{"compound": "WTi4", "space_group": "P2_1/m, #11", "method": "DFT-HSE06", "remark": "doubtful: it includes the strain energy of another functional's geometry", "enthalpy of formation [eV per atom]": 0.08}
{"compound": "AlCuV", "space_group": "P4/nmm, #129", "method": "DFT-PBEsol", "enthalpy of formation [eV per atom]": -0.20}
{"compound": "CdSiPAs", "space_group": "Cc", "method": "DFT-r2SCAN", "enthalpy of formation [eV per atom]": -0.25}
{"compound": "dibismuth tritelluride", "space_group": "Pnma, #62", "method": "DFT (LDA)", "remark": "doubtful: it includes the strain energy of another functional's geometry", "enthalpy of formation [eV per atom]": -0.15, "experimental value": "Bi2Te3 (R-3m): formation enthalpy -77.4 kJ/mol (298 K)"}
{"compound": "Mo2V", "space_group": "C2/m, #12", "method": "PET-MAD-S 1.6 (machine-learned potential)", "enthalpy of formation [eV per atom]": -0.14}
{"compound": "dicobalt germanide", "space_group": "Pnma, #62", "method": "DFT-HSE06", "remark": "doubtful: it includes the strain energy of another functional's geometry", "enthalpy of formation [eV per atom]": -0.01}
{"compound": "Sr6RhSb2", "space_group": "P-62m", "method": "DFT-r2SCAN", "enthalpy of formation [eV per atom]": -0.73}
{"compound": "Sn2CdS3", "space_group": "Imm2, #44", "method": "mBEEF", "remark": "doubtful: it includes the strain energy of another functional's geometry", "enthalpy of formation [eV per atom]": -0.41}
{"compound": "ordered Zr0.5Ti0.5O2", "space_group": "P-42_1m, #113", "method": "rSCAN", "remark": "doubtful: it includes the strain energy of another functional's geometry", "enthalpy of formation [eV per atom]": -3.49, "experimental value": "ZrTiO4 (alloy, Pbcn): formation enthalpy -2024 kJ/mol (298.15 K, oxide-melt solution calorimetry)"}
{"compound": "ordered Hf0.25Ti0.75As0.5P0.5", "space_group": "P3m1, #156", "method": "r2SCAN+rVV10+SOC", "remark": "doubtful: it includes the strain energy of another functional's geometry", "enthalpy of formation [eV per atom]": -1.29}
{"compound": "Zr2MnIn2S6", "space_group": "C2/m, #12", "method": "SevenNet-0 (machine-learned potential)", "remark": "not the ground state", "enthalpy of formation [eV per atom]": -1.02}
{"compound": "Mg5TiIr6", "space_group": "Immm", "method": "PET-OMAD-S (machine-learned potential)", "enthalpy of formation [eV per atom]": -0.41}